GFN1-xTB (tight binding) predicts that ordered AgCl0.5Br0.5 (#156) (remark: without LO-TO splitting) has a highest zone-center phonon frequency of 200 cm⁻¹. SevenNet-l3i5+D3(BJ) (machine-learned potential) gives orthorhombic tridymite (SiO2) (C2221) (+1.6% uniaxial strain along [100], other dimensions held) (remark: without LO-TO splitting) a highest zone-center phonon frequency of 1222 cm⁻¹. When unstrained SiO2 (P42/mnm) is measured, the highest zone-centre phonon is 966.2 cm⁻¹ (Raman). PBE+D3(BJ) gives TiF2Br2 (Cmmm) (+0.8% biaxial strain in the (010) plane) (remark: without LO-TO splitting) a highest zone-center phonon frequency of 393 cm⁻¹. DFT (LDA) gives rock salt TaC (remark: without LO-TO splitting) a highest zone-center phonon frequency of 574 cm⁻¹.